{"compound": "BiS2 (bismuth disulfide)", "space_group": "C2/m", "system": "+0.8% uniaxial deformation along [001]", "method": "evGW0@r2SCAN", "calculated band gap E_g [eV]": 1.62, "experimental value": "unstrained BiS2 (C2/m): optical gap 1.1 eV (at an unstated temperature, by UV-Vis-NIR spectroscopy)"}
{"compound": "K4NiPdSe4", "space_group": "C2/m", "method": "r2SCAN50", "calculated band gap E_g [eV]": 3.95}